Simulation summary

RbScPBr (R3m) by MACE-MPA-0 (machine-learned potential) (remark: without LO-TO splitting) → highest zone-center phonon frequency 279 cm⁻¹
AuZn intermetallic (P6$_{3}$/mmc) by PBE (remark: without LO-TO splitting) → highest zone-center phonon frequency 178 cm⁻¹
CsCl-type ScRu by CHGNet 0.3.0 (machine-learned potential) (remark: without LO-TO splitting) → highest zone-center phonon frequency 96 cm⁻¹
B2 HfRu (Pm-3m), -3% biaxial strain in the (110) plane by r2SCAN (remark: without LO-TO splitting) → highest zone-center phonon frequency 197 cm⁻¹
ordered In$_{0.5}$Al$_{0.5}$P$_{0.5}$Sb$_{0.5}$ (Pmm2), +4.5% [010]/[100] shear strain by MACE-MPA-0 (machine-learned potential) (remark: without LO-TO splitting) → highest zone-center phonon frequency 359 cm⁻¹
cubic perovskite strontium hafnate by PBE (remark: without LO-TO splitting) → highest zone-center phonon frequency 567 cm⁻¹
zincblende cadmium sulfide (F$\bar{4}$3m), pressurized to 4 GPa by PBEsol (remark: without LO-TO splitting) → highest zone-center phonon frequency 259 cm⁻¹ [expt.: CdS (F-43m): highest zone-centre phonon = 246 cm⁻¹ (film, 4.1 nm, 100 K, in situ resonant Raman)]
magnesium oxide (P4$_{2}$/mnm) by rigid-ion Morse (force field) (remark: without LO-TO splitting) → highest zone-center phonon frequency 679 cm⁻¹ [expt.: MgO (rocksalt, Fm-3m): highest zone-centre phonon = 401 cm⁻¹ (powder, IR absorption)]
lutetium indium gallium oxide (LuInGa$_{2}$O$_{6}$) (P$\bar{3}$m1), constrained to the ScInGa$_{2}$O$_{6}$ lattice by PBEsol (remark: without LO-TO splitting) → highest zone-center phonon frequency 698 cm⁻¹
half-Heusler LaPtBi (F-43m) by SevenNet-0 (machine-learned potential) (remark: without LO-TO splitting) → highest zone-center phonon frequency 113 cm⁻¹
ThRu$_{2}$Sn$_{2}$ intermetallic (I4/mmm) by PET-OMat-S (machine-learned potential) (remark: without LO-TO splitting) → highest zone-center phonon frequency 252 cm⁻¹
MnFe$_{2}$Co$_{2}$Ni$_{7}$ intermetallic (Amm2) by SevenNet-0 (machine-learned potential) (remark: without LO-TO splitting) → highest zone-center phonon frequency 286 cm⁻¹
Ge$_{2}$Si (I$\bar{4}$m2), biaxially strained by +2% in the (110) plane, cell otherwise fixed by r2SCAN (remark: without LO-TO splitting) → highest zone-center phonon frequency 391 cm⁻¹
half-Heusler MnCoSb by SevenNet-l3i5 (machine-learned potential) (remark: without LO-TO splitting) → highest zone-center phonon frequency 204 cm⁻¹
zincblende scandium nitride by rSCAN (remark: without LO-TO splitting) → highest zone-center phonon frequency 501 cm⁻¹ [expt.: ScN (Fm-3m): highest zone-centre phonon = 340.7 cm⁻¹ (film, spectroscopic ellipsometry)]
TaMoCo$_{2}$ intermetallic (Cmmm), +3.6% [001]/[100] shear strain by PET-OMat-S (machine-learned potential) (remark: without LO-TO splitting) → highest zone-center phonon frequency 243 cm⁻¹
ZrSe2, sheet, +1.5% uniaxial strain in its plane, at right angles to a shortest lattice vector by PET-MAD-S 1.6+D3(BJ) (machine-learned potential) (remark: without LO-TO splitting) → highest zone-center phonon frequency 254 cm⁻¹
ordered Mg$_{0.5}$Zn$_{0.5}$O (P3m1), biaxially strained by +1.5% in the (0001) plane, cell otherwise fixed by MACE-MPA-0 (machine-learned potential) (remark: without LO-TO splitting) → highest zone-center phonon frequency 484 cm⁻¹
marcasite-type FeP2 (Pnnm) by r2SCAN (remark: without LO-TO splitting) → highest zone-center phonon frequency 497 cm⁻¹
yttrium scandium indium nitride (YScIn$_{2}$N$_{4}$) (R$\bar{3}$m) by PBEsol (remark: without LO-TO splitting) → highest zone-center phonon frequency 578 cm⁻¹
AlGa2P2As (Imm2) by GFN1-xTB (tight binding) (remark: without LO-TO splitting) → highest zone-center phonon frequency 388 cm⁻¹
gallium nitride, pressurized to 5 GPa by PBE (remark: without LO-TO splitting) → highest zone-center phonon frequency 677 cm⁻¹ [expt.: GaN (P63mc) at ambient pressure: highest zone-centre phonon = 692 cm⁻¹ (300 K, inelastic x-ray scattering)]
Sn$_{2}$CGe (P$\bar{4}$m2) by r2SCAN (remark: without LO-TO splitting) → highest zone-center phonon frequency 479 cm⁻¹
barium diselenide (I4/mmm) by MACE-MPA-0+D3(BJ) (machine-learned potential) (remark: without LO-TO splitting) → highest zone-center phonon frequency 293 cm⁻¹